As measured, CrCl3 (R-3) has a saturation moment per atom of 0.72 μB (in a saturating field, magnetometry). RPBE gives monoclinic CrCl3 a net magnetization of 0.75 μB/atom.
In experiments on IrSb3 (Im-3), a = 9.251 Å (skutterudite). r2SCAN meta-GGA gives skutterudite IrSb3 a lattice constant a of 9.331 Å.
In experiments on Ti3SiC2 (P63/mmc), the longitudinal speed of sound is 9.142 km/s (polycrystal, ultrasonic pulse-echo), the transverse speed of sound is 5.67 km/s (polycrystal, resonant ultrasound spectroscopy) and the Debye temperature is 813 K (312 MAX phase, from elastic constants). SCAN predicts that Ti3SiC2 MAX phase has a P-wave velocity of 9.36 km s⁻¹, a S-wave velocity VS of 5.75 km s⁻¹ and a Debye temperature (ΘD) of 827 K.
r2SCANh predicts that Ce3Ga3Ge2O10S3 (P-62c) has a mean atomic volume of 15.6 Å3/atom.
When MgS (F-43m) is measured, a = 5.62 Å (zincblende). r2SCAN meta-GGA gives zinc blende MgS a lattice constant a of 5.663 Å.
Measurements on SiP (Cmc21) find a band gap of 1.71 eV. CAM-B3LYP predicts that o-SiP (on the r2SCAN+rVV10 structure) has a calculated bandgap of 4.58 eV.
Experimentally, Na2Ti6O13 (C2/m) has a formation enthalpy of -6320 kJ/mol, or -3.12 eV/atom (powder, 298.15 K, hydrofluoric acid solution calorimetry). r2SCAN meta-GGA predicts that Na2Ti6O13 (C2/m) has a formation energy from the elements of -3.17 eV atom⁻¹.
rVV10 predicts that PbFeO(BO3) (Pnma) has a B0 of 80 GPa.
Experimentally, FePd3 (Pm-3m) has a net moment of 1.1 μB/atom (reduced to 0 K, by magnetic induction measurements). RPBE gives L12 FePd3 (Pm-3m) a net magnetization of 1.08 μB/atom.
As measured, AlP (F-43m) has a = 5.451 Å (sphalerite, 298 K). LAK gives zinc blende AlP (F-43m) a lattice constant a of 5.499 Å.
In experiments on RhSi (P21/c), the volume is 13.04 Å³/atom (diffraction). revTPSS gives RhSi (P21/c) a mean atomic volume of 12.9 Å3/atom.
revTPSS predicts that Cs2HgCl4 (Pnma) has a formation energy from the elements of -1.48 eV atom⁻¹.
Experiment gives CdSnP2 (I-42d) a = 5.9, c = 11.518 Å (chalcopyrite, 298 K). HSEsol predicts that chalcopyrite CdSnP2 (I-42d) has a lattice constant a of 5.874 Å and a c-axis length of 11.490 Å.
Experiment gives Ga2O3 (C2/m) a shear modulus of 79.9 GPa (single crystal, resonant ultrasound spectroscopy), a Young's modulus of 209.3 GPa (single crystal, resonant ultrasound spectroscopy) and a Poisson's ratio of 0.295 (β, single crystal). revPBE+D3 gives beta-Ga2O3 (C2/m) a shear modulus of a randomly oriented polycrystal of 70.4 GPa, a tensile modulus (isotropic) of 184 GPa, a polycrystalline Poisson's ratio ν of 0.308, a second-order elastic constant C11 of 213 GPa, a second-order elastic constant C12 of 110 GPa and a second-order elastic constant C13 of 121 GPa.
Experimentally, FeGe (P213) has a volume of 12.89 Å³/atom (diffraction). MS2 predicts that kagome FeGe has a mean atomic volume of 13.9 Å3/atom.
In the lab, Bi7O5F11 (C2) shows a volume of 14.85 Å³/atom (293 K, diffraction). RPBE gives Bi7O5F11 (C2) a mean atomic volume of 16.8 Å3/atom.